Calculated properties

1. MgHgZnTe3 in Imm2: hybrid DFT (HSE06) computed band gap 1.59 eV
2. tetragonal Bi3InTe4(100) slab in I4/mmm, tetragonal, 9.6 Å film: hybrid DFT (HSE06) computed band gap 0.00 eV
3. monoclinic Ag7Au3(110) slab in C2/m, monoclinic, 7.8 Å film: OFR2 computed band gap 0.00 eV
4. monoclinic Zn3HgBe2S6(100) slab in C2, monoclinic, 16.7 Å film: hybrid DFT (HSE06) computed band gap 3.21 eV
5. rhombohedral Ni2PtCo4 in R3m, rhombohedral: DFT (r2SCAN) computed band gap 0.00 eV
6. RhTa4, thin (110)-oriented layer, about 10 Å thick ({310} on the underlying cubic axes), with Ti for the outermost Ta: hybrid DFT (HSE06) computed band gap 0.00 eV
7. trigonal Zn2MgN2(11-20) slab in P-3m1, trigonal, 5.0 Å film: HISS computed band gap 1.32 eV
8. tetragonal Pt2Rh(001) slab in I4_1/amd, tetragonal, 5.8 Å film: DFT (r2SCAN) computed band gap 0.00 eV
9. monoclinic HgCdBeTe3(010) slab in Cm, monoclinic, 4.3 Å film: HISS+SOC computed band gap 2.89 eV
10. LaBiO4 in I41/a: r2SCAN0 computed band gap 3.91 eV
11. tetragonal AlAgSe2 in P-4m2, tetragonal: B1WC computed band gap 1.77 eV [measured: AlAgSe2 (I-42d): band gap = 2.55 eV]
12. tetragonal FeNi3(100) slab in P4/nmm, tetragonal, 3.7 Å film: DFT (r2SCAN) computed band gap 0.00 eV
13. tetragonal Pd3NiBa2P8 in P-4m2, tetragonal: hybrid DFT (HSE06) computed band gap 0.00 eV
14. tetragonal AlHg2AgS4(100) slab in I-42m, tetragonal, 14.4 Å film: HISS computed band gap 2.47 eV
15. Nb3MoRu2 in P4/mmm, (110) surface, 4.5 Å film: DFT (r2SCAN) computed band gap 0.00 eV
16. La4AgAl in P4/mmm, (110) surface, 8.2 Å film: DFT-PBEsol computed band gap 0.00 eV
17. orthorhombic GaCo5BC in Imm2, orthorhombic: HSEsol (remark: doubtful: it relaxed to a cell whose proportions differ from the given one's by over 8%) computed band gap 0.00 eV
18. monoclinic SnNb2Hf(100) slab in P2_1/m, monoclinic, 4.2 Å film: DFT-PBEsol computed band gap 0.00 eV
19. rhombohedral Au2Ti2C(10-11) slab in R-3m, rhombohedral, 10.5 Å film: hybrid DFT (HSE06) computed band gap 0.00 eV
20. Ti4IrRh in P4/mmm, (101) surface, 5.8 Å film: HSEsol+SOC computed band gap 0.00 eV
21. tetragonal BSi2P(110) slab in I-42d, tetragonal, 5.3 Å film: hybrid DFT (HSE06) (remark: doubtful: the k-mesh, or the interpolation on it, may be too coarse) computed band gap 0.00 eV
22. BaAg2InSe4 in I-42m, (100) surface, 10.8 Å film: DFT (r2SCAN) computed band gap 0.00 eV
23. monoclinic BaTeO4(001) slab in P2_1/c, monoclinic, 20.3 Å film: PBEsol+D3(BJ) computed band gap 2.36 eV
24. VNi2Ga in I4/mmm: HSEsol computed band gap 0.00 eV
25. TaWGe2Si2 in P4/mmm: HSE12s+SOC computed band gap 0.00 eV
26. BiSrNa, thin (10-10)-oriented layer, about 7 Å thick (on the ordered crystal's own axes), with Ba for the outermost Sr: GW (G0W0@r2SCAN) computed band gap 1.04 eV
27. orange HgI2 in I4_1/amd, tetragonal: rVV10 computed band gap 0.83 eV [measured: HgI2 (P42/nmc): band gap = 2.13 eV]
28. RaO in Fm-3m, (110) surface, 4.0 Å film: hybrid DFT (HSE06) computed band gap 2.53 eV
29. tetragonal TaHfC2(001) slab in P4/nmm, tetragonal, 9.0 Å film: hybrid DFT (HSE06) computed band gap 0.00 eV
30. tetragonal LaSb(110) slab in P4/mmm, tetragonal, 14.6 Å film: DFT (LDA) computed band gap 0.00 eV [measured: bulk LaSb (NaCl type, Fm-3m): band gap = 0 eV (a metal, no gap)]
31. Ta3Nb3Pt2 in R32: HSE03 computed band gap 0.00 eV
32. hexagonal CrV5 in P6_3/mmc, hexagonal: hybrid DFT (HSE06) computed band gap 0.00 eV